Simulation summary

DFT (PBEsol) predicts that a (10-10)-oriented surface of Mn2P in P-62m, hexagonal (10.4 Å film) has a ⟨dNN⟩ of 2.282 Å, a film thickness t from the outermost nuclear positions of 8.982 Å and a shortest interatomic distance of 2.225 Å.

vdW-DF2 predicts that a (101)-oriented surface of Ni2B in I4/mcm, tetragonal (8.0 Å film) (remark: doubtful: it includes the strain energy of another functional's geometry) has a surface energy of 1.68 J/m2.

MACE-MPA-0 (machine-learned potential) predicts that a neutral Al-on-Mg antisite defect in MgAl2S4 in Pnma, orthorhombic (28-atom cell, from the pure elements) has a ΔEf of 1.44 eV.

DFT (PBE) gives a neutral Cu vacancy in Cu2InAlO4 in Pnnm (32-atom cell, from the pure elements) a ΔEf of 1.13 eV.

DFT (PBE) gives a neutral Al-on-In antisite defect (site 1 of 2) in In2GaAlN4 in Cm, monoclinic (32-atom cell) an average outward movement of the atoms coordinating the defect site of -0.190 Å and a maximum host-atom displacement of 0.209 Å.

PBE+D3 predicts that a 2D form of Ga2TeSe in Cm, monoclinic (3 layers) (remark: doubtful) has an electron affinity (EA) of 4.06 eV.

PET-OMat-S (machine-learned potential) gives GaAlB4As6 in Cm a bulk modulus B of 100 GPa.

r2SCAN meta-GGA gives the (100) surface of RhGe in Pnma (5.7 Å film) a calculated energy band gap of 0.00 eV. Measurements on bulk RhGe (Pnma) find a band gap of 0 eV (a metal, no gap).

DFT (PBE) predicts that Cl replacing S (next to 2 Al and 1 Ga) in Ga2Al2Se3S3 in P1, triclinic (16.7% Cl) has an a of 7.005 Å, a unit-cell parameter b of 6.852 Å, a c lattice constant of 7.295 Å, an average bond length at the dopant site (3 nearest neighbors) of 2.716 Å and a per-atom volume change ΔV/V0 of 4.865 %.

PET-OMat-S (machine-learned potential) gives a neutral Ge-on-Si antisite defect (site 3 of 4) in SnGeSi4N8 in Pm, monoclinic (28-atom cell, from the pure elements) a ΔEf of 2.23 eV.

DFT-LDA gives Co replacing Si (site 3 of 11) in GeSi11 in P3m1, trigonal (1 in 33) an a of 3.807 Å, a c lattice constant of 18.82 Å, an average bond length at the dopant site (4 nearest neighbors) of 2.190 Å and a per-atom volume change ΔV/V0 of -1.197 %.

TPSS predicts that a (101) surface slab of RbInTe2 (about 8 Å thick, with Au for the outermost Rb) has a calculated energy band gap of 1.31 eV.

PBE+D3(BJ) predicts that a (10-10)-oriented surface of alpha-GaN (11.2 Å film) has an electron affinity (EA) of 4.22 eV. In the lab, it shows an electron affinity of 4.06 eV ((10-10) face, scanning tunnelling spectroscopy in vacuum).

DFT (PBE) predicts that a neutral vacancy on the Ti sublattice (site 2 of 5) in Ti4Si3Ge in P2/m, monoclinic (32-atom cell) has an average outward movement of the atoms coordinating the defect site of -0.044 Å and a maximum host-atom displacement of 0.153 Å.

r2SCAN meta-GGA predicts that Al replacing Cd in CdAs2 in I4122, tetragonal (1 in 8) has an a of 7.976 Å, a c lattice constant of 4.747 Å, an average bond length at the dopant site (4 nearest neighbors) of 2.583 Å and a per-atom volume change ΔV/V0 of -1.144 %.

vdW-DF-C09 predicts that a (110)-oriented surface of chalcopyrite AgGaSe2 (6.3 Å film) has an ionization potential of 5.79 eV.

MACE-MPA-0+D3(BJ) (machine-learned potential) predicts that In8AlGaSb10 in Cm, monoclinic has an aggregate compressional wave velocity VP of 3.592 km s⁻¹, a vt (polycrystal) of 1.829 km s⁻¹ and a Debye temperature derived from elastic moduli of 189.4 K.

r2SCAN meta-GGA gives rock-salt AlN an atomic volume of 8.3 Å³/atom. When AlN (P63mc) is measured, the volume is 10.43 Å³/atom (diffraction).

PET-OMAD-S+D3(BJ) (machine-learned potential) gives Sb6SeTe8 in Cm a ΔHf of -0.13 eV per atom.

WC gives a (111)-oriented surface of L12 Ni3Fe in Pm-3m, cubic (10.2 Å film) a mean density of states in a window of roughly ±0.2 eV centred on EF of 0.863 states/eV per atom, a spin polarisation in the vicinity of the Fermi level of -62.15 % and a maximum atom-resolved spin moment of 2.970 μB.

rev-vdW-DF2 gives the (100) surface of Ti2SiGe3 in C2 (8.7 Å film) a calculated energy band gap of 0.00 eV.

PW91 gives a 2D form of CrNbSe4 a mean density of states in a window of roughly ±0.4 eV centred on EF of 0.380 states/eV per atom, a spin polarisation in the vicinity of the Fermi level of 4.61 % and a maximum atom-resolved spin moment of 2.758 μB.

DFT (PBEsol) gives rutile-type WO2 a mean density of states in a window of roughly ±0.2 eV centred on EF of 0.287 states/eV per atom.

HSE06@PBE predicts that a (11-20)-oriented surface of Al2PAs in R3m, rhombohedral (7.9 Å film) has a calculated min. direct gap of 2.297 eV.